Calculated properties

compound, symmetry, system, theory, remark, result, lab value
trigonal Sc5Sb3S, #162, "N at the S position, 1-in-6 replacement", optB88-vdW, -, density of states within about 0.4 eV of the Fermi level 0.749 states/eV per atom, -
chalcopyrite CuInS2, I-42d, -, HSE06, -, calculated widest gap near the Fermi level 1.296 eV; calculated gap between filled and empty levels 1.296 eV, "band gap = 1.5 eV (tetragonal, direct)"
rhombohedral PtCu6, #148, "(11-20) surface plane, thickness t = 10.2 Å", HSE06, -, density of states within about 0.2 eV of the Fermi level 0.257 states/eV per atom, -
trigonal MgPbSnSe3, #156, "(11-20) surface plane, thickness t = 10.3 Å", LDA, doubtful: it includes the strain energy of another functional's geometry, surface energy 0.56 J/m², -
BaAgSi, Immm, "(100) surface, 4.5 Å film", BLYP, -, work function 2.29 eV, -
tetragonal CuAl2Se4, #111, "neutral missing Se atom, supercell size: 28 atoms", HSE12s, -, density of states within about 0.4 eV of the Fermi level 0.349 states/eV per atom, -
tetragonal IrPt4Ni5, #123, "(101) surface plane, thickness t = 10.6 Å", PBEsol, -, surface energy 2.48 J/m², -
orthorhombic CaRu2CP, #63, -, PET-OMat-S (machine-learned potential), without LO-TO splitting, top optical phonon 875 cm⁻¹, -
BiTaO4, P-1, "Rh substituting for Ta (site 1 of 2), 1 in 4", DD-PBE0, "doubtful: the moment doesn't fit the electron count, so bands are partly filled on this k-mesh", calculated widest gap near the Fermi level 1.430 eV; calculated gap between filled and empty levels 0.000 eV; net spin moment of the cell 1.5 μB; largest spin moment on one atom 0.604 μB, "undoped BiTaO4 (P-1): band gap = 2.77 eV (powder, UV-visible diffuse reflectance)"
monoclinic Fe4Pt2Pd5Ni5, #8, "Li at the Ni position (site 3 of 3), 20% Li substitution", PBEsol, -, density of states within about 0.4 eV of the Fermi level 0.902 states/eV per atom; spin polarisation near the Fermi level -56.82 %; net spin moment of the cell 17.46 μB; largest spin moment on one atom 3.158 μB, -
orthorhombic Ag2SiSe3, #36, "(010) surface plane, thickness t = 10.8 Å", r2SCAN, -, surface energy 0.21 J/m², -
orthorhombic Ti3Sn, -, "(010) surface plane, thickness t = 15.6 Å", rev-vdW-DF2, doubtful: it includes the strain energy of another functional's geometry, surface energy 1.66 J/m², -
trigonal SrPt2CuSi2, #164, "(10-10) surface plane, thickness t = 3.6 Å", PBEsol, -, surface energy 1.74 J/m², -
tetragonal HfCoSi, #139, "(100) surface plane, thickness t = 5.5 Å", mBEEF, -, work function 4.21 eV, -
cubic AuCu4Sn, #216, -, vdW-DF2, -, density of states within about 0.4 eV of the Fermi level 0.399 states/eV per atom, -
trigonal La2Au6Al, #164, -, r2SCAN, -, density of states within about 0.4 eV of the Fermi level 0.437 states/eV per atom, -
rhombohedral Hf6TiN7, #148, "neutral antisite Ti on the Hf sublattice, relative to the pure elements, supercell of 28 atoms", PBEsol, -, defect formation energy 0.04 eV, -
tetragonal Mg3SnSe4, #121, -, HSE06, doubtful: it includes the strain energy of another functional's geometry, energy of formation -1.05 eV per atom, -
monoclinic IrRh2Co4, #12, "(100) surface plane, thickness t = 8.5 Å", LDA, doubtful: it includes the strain energy of another functional's geometry, surface energy 3.14 J/m², -
V6Mo2Mn, C2/m, "(001) surface, 6.3 Å film", MS1, doubtful: it includes the strain energy of another functional's geometry, surface energy 3.29 J/m², -
tetragonal YSi3, #139, "Yb at the Y position (site 1 of 2), 1-in-8 replacement", PBEsol+U, -, density of states within about 0.4 eV of the Fermi level 0.359 states/eV per atom, -
tetragonal Ti6CoCu, #139, "(100) surface plane, thickness t = 4.2 Å", r2SCAN+rVV10, -, work function 4.10 eV, -
rhombohedral ordered Ga0.6Al0.4P0.6Sb0.4, #160, "(11-20) surface plane, thickness t = 8.1 Å", HISS+SOC, -, calculated smallest direct gap 2.067 eV, -
monoclinic ordered Ba0.25Ca0.75Al2, #8, "neutral native Ca interstitial, supercell size: 36 atoms", r2SCAN, -, largest shift of a host atom 1.637 Å, -